Computed values

tetragonal ThFe2Si2 (I4/mmm), -3.6% uniaxial strain along [100]; r2SCAN meta-GGA; unit-cell edge length c: 9.671 Å; ρ_calc: 8.655 g/cc; average nearest-neighbor distance ⟨d_NN⟩: 2.405 Å; smallest first-neighbour distance of iron: 2.241 Å; longest Fe bond length in the first coordination shell: 2.278 Å; mean strain normal to the load axis: 1.165 % [experiment: unstrained ThFe2Si2 (I4/mmm): a = 4.038, c = 9.82 Å (diffraction)]
orthorhombic Sr2Os4GeP3 (Amm2), at 3 GPa; r2SCAN meta-GGA; longest Os bond length in the first coordination shell: 2.461 Å; dilatation ΔV/V: -3.533 %
NbPtSe2Te2, sheet; GGA-PBEsol (remark: doubtful); E_vac − E_F: 4.42 eV
SbGaO2Se (P4mm); PBEsol+D3(BJ); directionally averaged hole effective mass (harmonic mean): 0.609 m_e
Mg2HgCdSe4 (P3m1); GGA-PBEsol; directionally averaged hole effective mass (harmonic mean): 0.219 m_e; shear modulus (VRH average): 14.11 GPa; E_Hill: 38.65 GPa; C11: 70.42 GPa; C12: 43.09 GPa
Mn3Ge (Pm-3m), -1.5% uniaxial strain along [001]; PBEsol+DMFT; largest lasting magnetic moment of any d shell in the paramagnetic regime: 2.008 μ_B; maximum equal-time d-shell moment: 2.652 μ_B
rhombohedral CuIn2Bi (R3m), +2.4% biaxial strain in the (0001) plane, other dimensions held; GGA-PBEsol (remark: doubtful); elastic strain energy: 9.974 meV/atom
tetragonal SnGe7C2 (I-4m2), +1.5% uniaxial strain along [100], other dimensions held; GGA-PBEsol; elastic strain energy: 1.877 meV/atom; uniaxial stress (+ tensile, − compressive): 2.071 GPa
monoclinic C2H6Se6 (P21/c); DFT-LDA; calculated E_gap: 0.44 eV
CoCu4Al7 (Cmm2); GGA-PBEsol; mean atomic volume: 13.8 Å3/atom
Mg2ZnCdO4 (C2/m); HSE06+BSE; R(589 nm): 12.06 %; optical constant n at 589 nm: 2.064
Li2O (P42/mnm); HSE06 hybrid DFT (remark: doubtful: it includes the strain energy of another functional's geometry); E_form: -1.86 eV/atom [experiment: Li2O (Fm-3m): formation enthalpy = -594 kJ/mol (298 K)]
cubic silver (Im-3m), at 2.5 GPa; AM05; electronic density of states near the Fermi level (within about 0.2 eV): 0.273 states/eV per atom; average electron speed at the Fermi level: 14.03 10⁵ m/s
tetragonal Ni12InSi3 (P4/mmm); r2SCAN meta-GGA; ρ_calc: 8.567 g/cc; average nearest-neighbor distance ⟨d_NN⟩: 2.432 Å; lattice constant a: 3.528 Å; unit-cell edge length c: 14.06 Å; mean bond length between the In site and its 12 nearest neighbours: 2.598 Å
rhombohedral Hf3Co8Au (R3m); GGA-PBEsol; E_form: -0.35 eV/atom
cubic TaRuCoGa (P-43m); AM05; total magnetic moment per atom: 0.13 Bohr magnetons per atom